DFT results

Task: estimate the r²SCAN50 result for ordered In0.4Ga0.6N in R3m, #160.
Answer: theoretical VBM–CBM gap 4.01 eV
Measurements on In0.4Ga0.6N (alloy, P63mc) find a band gap of 2.05 eV (film, optical transmission).

Q: What does RS-DDH give for strontium hexafluoroplumbate (SrPbF6) in R-3m, #166 (on the lattice of SrGeF6)?
A: The theoretical VBM–CBM gap is 7.44 eV.

Task: estimate the HSE03 result for CaRuRhP2 in I-4m2.
Answer: theoretical VBM–CBM gap 0.00 eV

Q: What does DD-r²SCANH give for B3 N2 P1 in I-4m2, #119?
A: The theoretical VBM–CBM gap is 2.44 eV.